First-principles data

an optimally tuned hybrid with spin-orbit coupling predicts that BiScKr2F6 (space group Fm-3m, no. 225) has a theoretical band gap Eg of 8.40 eV.
HSE06 gives CuTeSeCl (space group P21/c, no. 14) a theoretical band gap Eg of 1.75 eV.
HSE06 gives CuScSeS (space group P3m1, no. 156) a theoretical band gap Eg of 1.65 eV.
r2SCAN gives Ca2AlSbO6 (space group P21/c, no. 14) a theoretical band gap Eg of 4.13 eV.
HSE06 predicts that CuInSi2As4 (space group I-4) has a theoretical band gap Eg of 1.31 eV.
PBE gives Mg2PtCd (space group Fm-3m) a theoretical band gap Eg of 0.00 eV.
HSE06 gives ScTiN2 (space group I41/amd, no. 141) a theoretical band gap Eg of 0.00 eV.
Experimentally, CsIO3 (R3m) has a band gap of 4.2 eV (powder). G0W0 with spin-orbit coupling predicts that CsIO3 (space group R3m) has a theoretical band gap Eg of 5.32 eV.
HSE06 predicts that LaAl3P4 (space group Ama2, no. 40) has a theoretical band gap Eg of 0.88 eV.
HSE06 predicts that K2PdI4 (space group P4/mmm, no. 123) has a theoretical band gap Eg of 1.57 eV.
r2SCAN predicts that Ca3Y2Sc3Al4 (space group P4/mmm, no. 123) has a theoretical band gap Eg of 0.00 eV.
vdW-DF-cx gives Bi2SnTe4 (space group R-3m, no. 166) a theoretical band gap Eg of 0.28 eV.